First-principles data

With PBEsol, we obtain for PdTe2 (space group P-3m1) a bulk modulus of 69 GPa. In the lab, it shows a bulk modulus of 62.9 GPa (trigonal layered CdI2-type, powder, 300 K, high-pressure XRD).
With PBEsol, we obtain for YGaN2 (space group P-4m2) (at 7.5 GPa) a calculated min. direct gap of 1.962 eV.